Calculated properties

- MnCu (No. 123): DFT (r2SCAN) rigidity modulus 65 GPa, modulus of elasticity in tension 164 GPa
- Mn4Fe3Ga2 (P-1): DFT (r2SCAN) rigidity modulus 44 GPa, modulus of elasticity in tension 116 GPa
- LiBa3RuO6 (No. 167): DFT (r2SCAN) rigidity modulus 39 GPa, modulus of elasticity in tension 102 GPa
- SnGe3Te4 (No. 160): r2SCAN+rVV10 rigidity modulus 24 GPa, modulus of elasticity in tension 59 GPa [experiment: SnGe3Te4 (alloy, R3m): shear modulus 16.5 GPa (resonant ultrasound spectroscopy at room temperature), Young's modulus 42.9 GPa (resonant ultrasound spectroscopy at room temperature)]
- Cr2V3S4 (Cm): DFT (r2SCAN) rigidity modulus 46 GPa, modulus of elasticity in tension 110 GPa
- Fe2Ir4ZnAl (No. 123): DFT (r2SCAN) rigidity modulus 120 GPa, modulus of elasticity in tension 311 GPa
- Rh2GaAs (Pmn21): DFT (r2SCAN) rigidity modulus 65 GPa, modulus of elasticity in tension 173 GPa
- MnCr2VTe6 (No. 162): DFT (r2SCAN) rigidity modulus 35 GPa, modulus of elasticity in tension 84 GPa
- C14 Laves phase TaFe2: DFT (r2SCAN) rigidity modulus 103 GPa, modulus of elasticity in tension 264 GPa [experiment: Young's modulus 282 GPa (nanoindentation)]
- KAl2TaO6 (No. 12): DFT (r2SCAN) rigidity modulus 132 GPa, modulus of elasticity in tension 321 GPa
- In3As5F12 (No. 186): r2SCAN+rVV10 rigidity modulus 19 GPa, modulus of elasticity in tension 49 GPa
- CoRhGe (No. 62): DFT (r2SCAN) rigidity modulus 58 GPa, modulus of elasticity in tension 157 GPa
- KFeO2 (I-42d): DFT (r2SCAN) rigidity modulus 22 GPa, modulus of elasticity in tension 60 GPa
- CrRuP (No. 62): DFT (r2SCAN) rigidity modulus 111 GPa, modulus of elasticity in tension 279 GPa
- Ti4Cr2AlSn (No. 115): DFT-PBEsol rigidity modulus 51 GPa, modulus of elasticity in tension 135 GPa
- Rb3BaNi2Ir2O12 (No. 160): DFT (r2SCAN) rigidity modulus 38 GPa, modulus of elasticity in tension 100 GPa